Computed values

With r²SCAN, we obtain for Sr2CaWO6 (R3m) a cell volume per atom of 14 Å^3/atom. In experiments on Sr2CaWO6 (P21/c), the volume is 13.84 Å³/atom (293 K, diffraction).